PBE+D3(BJ) predicts that W2Se3Te (P-3m1) (P-3m1 order with 24% unlike pairs) has a harmonic mean of the directional hole effective masses of 1.356 m_e and an E − E(P3m1 order, 6% unlike pairs) of 1.048 meV/atom.

GLLB-SC gives tetragonal O3SrZr (I4/mcm) (remark: doubtful) a harmonic mean of the directional hole effective masses of 2.973 m_e.

revPBE gives GeSi6C7 (R3m) a harmonic mean of the directional hole effective masses of 0.627 m_e.

DFT-PBEsol predicts that Bi2O9SrTa2 (I4/mmm) has a harmonic mean of the directional hole effective masses of 1.520 m_e.

DFT (r2SCAN) gives cubic GeMg2 a harmonic mean of the directional hole effective masses of 0.201 m_e and a melting temperature Tm of 1468 K. Measurements on it find a hole mass of 0.31 m_e (quoted in a review) and a melting point of 1388 K.

SCAN gives Ge2LiN3 (Cmc21) a harmonic mean of the directional hole effective masses of 0.827 m_e.

PW91 gives Al4As5In2P (Cm) a harmonic mean of the directional hole effective masses of 0.213 m_e.

DFT (r2SCAN) gives Al4AsP3 (Amm2) a harmonic mean of the directional hole effective masses of 0.330 m_e.

DFT-PBE predicts that SrSnTi2O6 (P4/mmm) (at 8 GPa) (remark: doubtful) has a harmonic mean of the directional hole effective masses of 0.801 m_e.

PBE+D3(BJ) gives MoSe6Te2W3 (P3m1) a harmonic mean of the directional hole effective masses of 0.969 m_e.

rev-vdW-DF2 gives PbS2Zn (P-6m2) a harmonic mean of the directional hole effective masses of 1.363 m_e.

PBE+D2 gives Al4As3P (P-43m) a harmonic mean of the directional hole effective masses of 0.267 m_e.

DFT (LDA) gives β-GaSe (P63/mmc) (at 0.5 GPa) a harmonic mean of the directional hole effective masses of 0.187 m_e. In the lab, GaSe (hexagonal, P63/mmc) at ambient pressure shows a hole mass of 0.2 m_e (along c).

DFT (r2SCAN) gives HfO8Zr3 (Cmmm) (on the lattice of HfSn3O8) a harmonic mean of the directional hole effective masses of 1.869 m_e.

DFT (LDA) predicts that HfO8Ta2Zn (P2) (remark: doubtful) has a harmonic mean of the directional hole effective masses of 3.080 m_e.

SCAN gives anatase-type O2Zr (remark: doubtful) a harmonic mean of the directional hole effective masses of 1.208 m_e.